crystal & symmetry & case & measured & method & remark & IP [eV] \\
\hline
zinc-blende GaP(110) surface & - & 15.4 Å film & ionisation energy 5.98 eV (single crystal, (110) face, 1x1 surface) & HSE06@PBE & - & 5.74 \\
GaAlP2 & - & (11-20) film, about 8 Å thick ({110} on the underlying cubic axes), with As for the outermost P & - & DFT (PBE) & - & 5.20 \\
MgTe & - & (001) thin film, about 12 Å thick, with S for the outermost Te & - & HSE06@PBE & - & 5.10 \\
InAlPAs & P3m1 & (11-20) surface, 6.1 Å film & - & WC & - & 5.43 \\
SnCdNa2S4(001) surface & I-42m & 16.4 Å film & - & HSE06@PBE & - & 6.89 \\
PbSnGe2(11-20) surface & P3m1 & 4.5 Å film & - & PBE+D3 & - & 4.76 \\
SnGeS2(010) surface & Cm & 7.9 Å film & - & r2SCAN+rVV10 & - & 5.00 \\
CdI2-type HfSe2 & - & nanosheet, 3 layers & - & DFT-LDA & - & 5.66 \\
AlSb & - & (110) thin film, about 13 Å thick, with P for the outermost Sb & - & DFT (PBE) & - & 4.92 \\
alpha-GeS & - & nanosheet, 2 layers & GeS (orthorhombic (GeS-type, Pnma)): ionisation energy 5.7 eV (photoemission) & rev-vdW-DF2 & - & 5.09 \\
SnGeS4 & P2/m & nanosheet, 1 layer & - & PBE+D3(BJ) & - & 6.48 \\
chalcopyrite ZnGeAs2(110) surface & - & 8.1 Å film & - & DFT (PBEsol) & - & 4.96 \\
ScInO3(100) surface & C2/m & 23.0 Å film & - & DFT-LDA & - & 6.33 \\
tetragonal gamma-AlLiO2(001) surface & - & 7.9 Å film & - & WC & - & 6.30 \\
trirutile-type Ta2MgO6(001) surface & - & 4.6 Å film & - & DFT (PBEsol) & - & 7.43 \\
SnPbSeTe(11-20) surface & R3m & 6.6 Å film & - & SCAN & - & 4.54 \\
Ge5STe4 & Cm & (010) surface, 8.1 Å film & - & DFT-LDA & - & 4.85 \\
CaBr2 & - & (001) film, about 11 Å thick, with Pb for the outermost Ca & - & DFT-LDA & - & 6.38 \\
Ga4P2AsSb(11-20) surface & R3m & 10.2 Å film & - & HSEsol & - & 5.25 \\
InGa2Sb3 & I-4m2 & (100) surface, 8.9 Å film & - & DFT (PBEsol) & - & 4.51 \\
SiSn(11-20) surface & P3m1 & 4.2 Å film, hydrogen-capped & - & DFT (PBEsol) & - & 4.97 \\
3R-WS2 & R3m & sheet, 5 layers & WS2 (R3m): ionisation energy 5.74 eV (film, 1 layer) & PBE+D3(BJ) & doubtful & 4.84 \\
InAl4P3As2 & Cm & (010) surface, 6.0 Å film & - & HSE06 hybrid DFT & - & 5.88 \\
W2SSe3 & C2/m & nanosheet, 2 layers & - & HSE06@PBE & - & 5.45 \\